Calculated properties

SevenNet-0 (machine-learned potential) gives Ba₂ZrPbO₆ (P4/mmm, no. 123) a cell volume per atom of 15.9 Å^3/atom.
MACE-MPA-0 (machine-learned potential) gives Pb₈C₆SnGe (F4̄3m, no. 216) a cell volume per atom of 22.9 Å^3/atom.
SevenNet-0 (machine-learned potential) predicts that Sn₃Si₅GeC₉ (P31m, no. 157) has a cell volume per atom of 12.7 Å^3/atom.
DFT (PBE) predicts that carbon dioxide (CO₂) (P6₂22, no. 180) has a cell volume per atom of 8.3 Å^3/atom. In the lab, CO2 (Pa-3) shows a volume of 14.82 Å³/atom (150 K, diffraction).
EAM (force field) gives ZrTa₅Au₂ (P4̄m2, no. 115) a cell volume per atom of 19.5 Å^3/atom.
PET-OMat-S (machine-learned potential) gives FeNiAl₂ (Fm3̄m, no. 225) a cell volume per atom of 11.8 Å^3/atom.
DFT (PBEsol) gives Mg₂CdZnS₂O₂ (Pm, no. 6) a cell volume per atom of 16.9 Å^3/atom.
CHGNet 0.3.0 (machine-learned potential) predicts that Cd2PI (R3m) has a cell volume per atom of 34.5 Å^3/atom.
DFT (PBEsol) gives TaW₂ (Fmmm, no. 69) a cell volume per atom of 16.2 Å^3/atom.
PET-OMat-S (machine-learned potential) gives AlInN₂ (P4̄m2, no. 115) a cell volume per atom of 13.1 Å^3/atom.
DFT (PBEsol) predicts that Si₃GeO₈ (P4̄m2, no. 115) has a cell volume per atom of 18.0 Å^3/atom.
SCAN predicts that KTlTiF₆ (P3m1, no. 156) has a cell volume per atom of 15.1 Å^3/atom.
DFT (PBEsol) predicts that HfZr₂SnO₈ (P1̄, no. 2) has a cell volume per atom of 12.5 Å^3/atom.
r2SCAN meta-GGA gives 2H-gallium arsenide a cell volume per atom of 22.7 Å^3/atom. Experimentally, GaAs (F-43m) has a volume of 22.59 Å³/atom (diffraction).
PET-MAD-S 1.6 (machine-learned potential) gives GeSnC₂ (R3m, no. 160) a cell volume per atom of 14.5 Å^3/atom.
SevenNet-0 (machine-learned potential) predicts that CuPt-ordered In₂AsSb (R3m, no. 160) has a cell volume per atom of 33.0 Å^3/atom.